{"formula": "rhombohedral Se", "sg": "R-3, rhombohedral", "case": "P = 4.5 GPa", "xc": "r2SCAN+D3(BJ)", "remark": "doubtful: two programs disagree under rev-vdW-DF2", "calculated minimum direct band gap [eV]": 1.247, "measured": "Se (P3221) at ambient pressure: smallest direct gap 1.95 eV (at an unstated temperature)"}
{"formula": "GeSb6S10", "sg": "R-3m", "case": "+3% biaxial strain in the (0001) plane", "xc": "hybrid DFT (HSE06)", "calculated minimum direct band gap [eV]": 0.757}
{"formula": "GaAl4AsSb4", "sg": "Imm2", "xc": "B3LYP", "calculated minimum direct band gap [eV]": 1.660}
{"formula": "AsBr₂Ca₃Cl", "sg": "P4/mmm, tetragonal", "xc": "hybrid DFT (HSE06)", "calculated minimum direct band gap [eV]": 2.587, "hole effective mass (harmonic mean over directions) [m_e]": 0.418}
{"formula": "B₂BaO₄", "sg": "R3c, rhombohedral", "case": "-2% [0001] uniaxial strain", "xc": "hybrid DFT (HSE06)", "calculated minimum direct band gap [eV]": 6.767}
{"formula": "AuO₆Sb₃", "sg": "P2/m, monoclinic", "xc": "r2SCANh", "calculated minimum direct band gap [eV]": 1.465}
{"formula": "AlSe₂", "sg": "P-1, triclinic", "case": "lattice parameters set to AlS₂ values", "xc": "TASK", "calculated minimum direct band gap [eV]": 2.173}
{"formula": "C₄H₄N₆O₅", "sg": "P2₁/c, monoclinic", "xc": "HISS+SOC", "calculated minimum direct band gap [eV]": 3.030}
{"formula": "H₁₄O₅Si₆", "sg": "C2, monoclinic", "case": "P = 3 GPa", "xc": "HLE16", "calculated minimum direct band gap [eV]": 4.527}
{"formula": "RbBrCl2", "sg": "R-3m", "case": "-2% biaxial strain in the (0001) plane", "xc": "GW (G₀W₀@PBE)", "calculated minimum direct band gap [eV]": 5.221}
{"formula": "F₆MoNi", "sg": "R-3, rhombohedral", "xc": "GW (G₀W₀@r2SCAN)", "calculated minimum direct band gap [eV]": 2.753}
{"formula": "Cu4AlGa3Te8", "sg": "P1", "xc": "hybrid DFT (HSE06)", "calculated minimum direct band gap [eV]": 1.071, "measured": "CuAl0.25Ga0.75Te2 (alloy, I-42d): band gap 1.34 eV (nanostructure)"}